Calculated properties

- KCaAs (P4/nmm): hybrid DFT (HSE06) calculated energy gap 2.14 eV
- cubic potassium tin sulfide (K<sub>2</sub>Sn<sub>2</sub>S<sub>3</sub>) (I2<sub>1</sub>3): hybrid DFT (HSE06) calculated energy gap 1.54 eV
- tetragonal As1 Cu1 Ga2 Te2 (I-4m2): DD-r2SCANH with spin-orbit coupling calculated energy gap 0.67 eV
- Cu2InGaTe4 (I-4): DFT (r2SCAN) calculated energy gap 0.59 eV; vs experiment: Cu2InGaTe4 (alloy, I-42d): band gap 1.27 eV (film, optical absorption)
- orthorhombic Ge3 O8 Sn1 (Immm): G0W0 with spin-orbit coupling calculated energy gap 3.88 eV
- monoclinic As1 Br4 Cs1 (C2/m): hybrid DFT (HSE06) calculated energy gap 3.33 eV
- Dy2InTe (P4/mmm): hybrid DFT (HSE06) (remark: 4f levels left out) calculated energy gap 0.00 eV
- tetragonal Ge1 Mg1 Sb2 (I-42d): hybrid DFT (HSE06) calculated energy gap 0.93 eV
- monoclinic thallium indium selenide (TlIn<sub>5</sub>Se<sub>7</sub>) (P2<sub>1</sub>/m): r2SCAN+rVV10 calculated energy gap 0.49 eV
- orthorhombic cesium yttrium zinc telluride (CsYZnTe<sub>3</sub>) (Cmcm): hybrid DFT (HSE06) calculated energy gap 2.19 eV
- orthorhombic lanthanum scandium selenide (LaScSe<sub>3</sub>) (Pnma): hybrid DFT (HSE06) calculated energy gap 0.72 eV
- orthorhombic titanium tin oxide (TiSnO<sub>4</sub>) (Cmmm), start: r²SCAN: GW (G0W0 from r2SCAN) calculated energy gap 3.67 eV
- triclinic Ag2 Hg1 Se3 Sn1 Te1 (P1): hybrid DFT (HSE06) calculated energy gap 0.79 eV
- cubic platinum tin selenide (PtSnSe) (P2<sub>1</sub>3): DD-r2SCANH with spin-orbit coupling calculated energy gap 0.75 eV
- tetragonal Bi1 Br2 Nd1 O2 (P4mm): r2SCAN+D4 (remark: 4f levels left out) calculated energy gap 2.65 eV
- chalcopyrite AgGaS<sub>2</sub> (I-42d): an optimally tuned hybrid with spin-orbit coupling calculated energy gap 2.60 eV; vs experiment: band gap 2.73 eV (direct)
- monoclinic barium copper indium oxide (Ba<sub>16</sub>Cu<sub>15</sub>InO<sub>24</sub>) (Cm), spin-paired calculation: r2SCANh calculated energy gap 2.53 eV
- tetragonal Sr<sub>3</sub>Ag<sub>2</sub> intermetallic (P4/mbm): SCAN calculated energy gap 0.00 eV
- Ba4TiN4 (P-1): hybrid DFT (HSE06) calculated energy gap 1.54 eV
- ScGa3N4 (Cm): hybrid DFT (HSE06) calculated energy gap 3.43 eV
- Ga2Si2O7 (P21/c): hybrid DFT (HSE06) calculated energy gap 5.85 eV
- monoclinic Mg1 Nb8 O48 Pb16 Ti4 Zn3 (Cm): hybrid DFT (HSE06) calculated energy gap 3.09 eV
- BaHoAgS3 (C2/m): hybrid DFT (HSE06) (remark: 4f levels left out) calculated energy gap 1.87 eV
- rhombohedral rubidium neodymium oxide (RbNdO<sub>2</sub>) (R-3m): hybrid DFT (HSE06) (remark: 4f levels left out) calculated energy gap 4.84 eV